First-principles data

Crystal, Space group, Case, Theory, Volume [Å³/atom], experiment
A15 V3Ge, -, -, MACE-MPA-0 (machine-learned potential), 13.1, volume = 13.61 Å³/atom (diffraction)
A15 Nb3Au, -, -, r2SCAN, 17.7, volume = 17.73 Å³/atom (diffraction)
Li2AlZn, Pmma, 2 + 2 superlattice, PBEsol, 14.6, -
LiIrIn2, Fm-3m, -, PBEsol, 16.7, volume = 16.88 Å³/atom (diffraction)